DFT results

compound; space group; system; functional; remark; result; measured
Ti2VWC4; I4/mmm; -; DFT (r2SCAN); -; K0 311 GPa; -
cubic ZnReCl₆; Fm-3m, #225; -; DFT (r2SCAN); -; "maximum local moment m_max 1.77 μB; saturation magnetic polarisation Js 0.00 T; energy of the lowest non-ferromagnetic order relative to the ferromagnetic state -23 meV per magnetic atom"; -
tetragonal SrCaFe₂O₄; I4/mmm, #139; -; r2SCAN+U+rVV10; -; net spin moment 0.00 μB per atom; -
shortite Na₂Ca₂(CO₃)₃; -; -; DFT (r2SCAN); -; "shear modulus of elasticity 36 GPa; tensile modulus 92 GPa"; -
monoclinic KBiFe₂O₅; P2/c, #13; -; r2SCAN+U; -; E_form -1.67 eV atom⁻¹; -
orthorhombic Hf₂Ti₃Ni₂Os₃; Immm, #71; -; DFT (r2SCAN); -; "ρ_calc 12.99 g cm⁻³; decomposition energy (negative if stable) 31 meV/atom; cohesive energy per atom 6.70 eV atom⁻¹; N(EF) 0.35 per eV per atom"; -
orthorhombic Cs₃LiPb₄; Cmcm, #63; -; DFT (PBE); -; E_form -0.25 eV atom⁻¹; -
L10 MnNi; P4/mmm; -; DFT (PBE); -; E_form -0.15 eV atom⁻¹; -
NiMnCl4; P21212; -; r2SCAN+U; -; "ρ_calc 3.38 g cm⁻³; decomposition energy (negative if stable) 49 meV/atom"; -
monoclinic KTh₂SbSe₃; Cc, #9; -; hybrid DFT (HSE06); -; calculated bandgap 1.08 eV; -
monoclinic KMn₄NCl₆; Pm, #6; -; r2SCAN+U; -; average volume per atom 24.7 Å3/atom; -
monoclinic RbTl₄F₅; C2, #5; -; PBE0; -; calculated bandgap 5.28 eV; -
orthorhombic Zr₃N₃I₂; Immm, #71; -; r2SCAN+rVV10; -; average volume per atom 20.8 Å3/atom; -
monoclinic Mn₂CrTiS₆; C2, #5; -; DFT (r2SCAN); -; "ρ_calc 3.63 g cm⁻³; decomposition energy (negative if stable) 37 meV/atom; cohesive energy per atom 4.38 eV atom⁻¹"; -
K2Be5H12; P1; no spin; DFT (r2SCAN); -; "ρ_calc 1.09 g cm⁻³; cohesive energy per atom 2.77 eV atom⁻¹"; -
orthorhombic ZrBiSb; Pnma, #62; -; DFT (r2SCAN); -; E_form -0.48 eV atom⁻¹; -
orthorhombic TlCr₂F₅; Immm, #71; -; r2SCAN+U; -; average volume per atom 17.4 Å3/atom; -
trigonal BaMg₂N₂; P-3m1, #164; -; DFT (r2SCAN); -; "shear modulus of elasticity 63 GPa; tensile modulus 154 GPa"; -
tetragonal TlCuSe; P4/nmm, #129; -; HSEsol; -; E_form -0.33 eV atom⁻¹; formation enthalpy -81.37 kJ/mol (298 K, EMF of cells with a Cu+ solid electrolyte)
triclinic NiAl(BO₃)₂; P-1, #2; -; r2SCAN+U; -; calculated bandgap 0.50 eV; -
Ba3Nb4O12; P4/mmm; -; DFT (r2SCAN); -; average volume per atom 14.0 Å3/atom; -
rhombohedral MgNi(CO₃)₂; R-3, #148; -; DFT (r2SCAN); the magnetic order is undecided; "maximum local moment m_max 1.68 μB; saturation magnetic polarisation Js 0.26 T; energy of the lowest non-ferromagnetic order relative to the ferromagnetic state 0.0 meV per magnetic atom"; -
scheelite-type RbIO₄; -; -; diffusion Monte Carlo on cohesion (with LDA's fixed nodes); -; DMC atomization energy per atom 2.89 eV atom⁻¹; -
HfIrSb; Pnma; -; rev-vdW-DF2; -; average volume per atom 19.7 Å3/atom; -
rhombohedral CaThN₂; R-3m, #166; -; HSE06+D3; -; "calculated smallest direct gap 2.15 eV; ρ_calc 7.72 g cm⁻³"; -
orthorhombic Sr₃In₂P₄; Pnnm, #58; -; DFT (r2SCAN); -; E_form -1.02 eV atom⁻¹; -
Mn4Co4SiP3; Pm; -; DFT (r2SCAN); -; E_form -0.59 eV atom⁻¹; -
cubic U₄Os₇Si₆; Im-3m, #229; -; DFT (r2SCAN); -; E_form -0.61 eV atom⁻¹; -
orthorhombic RbAcHgTe₃; Cmcm, #63; -; DFT (r2SCAN); -; calculated bandgap 1.35 eV; -
rhombohedral CaHfO₃; R-3, #148; -; hybrid DFT (HSE06); -; E_form -3.45 eV atom⁻¹; CaHfO3 (Pnma): formation enthalpy -433 kcal/mol, or -3.755 eV/atom (298 K)
hexagonal Ge2Sb2Te5; P-3m1; -; r2SCAN+rVV10; -; "ρ_calc 6.27 g cm⁻³; decomposition energy (negative if stable) 29 meV/atom; cohesive energy per atom 2.99 eV atom⁻¹; N(EF) 0.06 per eV per atom"; density 6.441 g/cm³ (trigonal, X-ray density)
tetragonal TaNbS; P4/nmm, #129; -; optB86b-vdW; -; average volume per atom 16.8 Å3/atom; -